According to PET-MAD-S 1.6 (machine-learned potential), tetragonal Sn2PbSi [P-4m2, #115] has a bulk modulus K of 45 GPa. According to PBEsol, monoclinic Si2CGe [Cm, #8] has a density of states within about 0.2 eV of the Fermi energy of 0.135 states/eV per atom. According to r²SCAN, CdIn4As4S [R3m] (+1.5% biaxial strain in the (10-10) plane) has a cell length c of 53.28 angstrom, a crystallographic density D_x of 5.267 g cm⁻³, an average nearest-neighbor distance ⟨d_NN⟩ of 2.614 angstrom, a shortest bond length from As to its first coordination sphere of 2.630 angstrom, a longest As–neighbour distance in the first coordination sphere of 2.686 angstrom and an out-of-plane strain normal to (10-10) of -1.154 %. At the SevenNet-0+D3(BJ) (machine-learned potential) level, rhombohedral RbKSn2O3 [R-3m, #166] (under biaxial strain of +1% in the (0001) plane, other dimensions fixed) shows a minimum optical phonon frequency ω_min at the Γ point (imaginary modes negative) of 25.72 1/cm. According to r2SCAN+D3(BJ), rhombohedral Bi2Sb2S3Se3 [R3m, #160] (external pressure of 4 GPa) has a theoretical E_g^dir of 0.409 eV. At the PBEsol level, monoclinic YIn2Cu3O6 [C2/m, #12] shows a formation enthalpy of -1.6 eV/atom. At the PBE+D3(BJ) level, orthorhombic GaB3N2P2 [Imm2, #44] (-0.8% (010) biaxial strain) shows a lattice constant a of 2.977 angstrom, a b-axis lattice constant of 15.07 angstrom, a cell length c of 5.051 angstrom, a crystallographic density D_x of 2.816 g cm⁻³, an average nearest-neighbor distance ⟨d_NN⟩ of 1.700 angstrom and a shortest bond length from N to its first coordination sphere of 1.424 angstrom. According to PBEsol, trigonal InGaN2 [P3m1, #156] (-1% [0001] uniaxial strain) has an average transverse strain of 0.286 %. According to PBEsol, trigonal SiGe [P-3m1, #164] has a minimum optical phonon frequency ω_min at the Γ point (imaginary modes negative) of 72.19 1/cm. In experiments on Pb (Fm-3m), the shear modulus is 5.4 GPa (polycrystal, rolled) and the Young's modulus is 16 GPa. According to PBEsol, diamond-structure metallic lead [Fd-3m, #227] has a density of states within about 0.2 eV of the Fermi energy of 0.276 states/eV per atom, a Fermi velocity averaged over the Fermi surface of 8.245 10⁵ m/s, a Voigt–Reuss–Hill shear modulus of 8.93 GPa, a modulus of elasticity (Hill average) of 24.41 GPa, an elastic tensor component C11 of 37.11 GPa and an elastic tensor component C12 of 27.42 GPa. In experiments on HfSi (Pnma), the volume is 16.97 Å³/atom (diffraction). At the PBE level, orthorhombic hafnium monosilicide [Cmmm, #65] shows an atomic volume of 18 Å^3/atom. At the r2SCAN+rVV10 level, rhombohedral PbAl2HfO6 [R32, #155] shows an atomic volume of 10 Å^3/atom.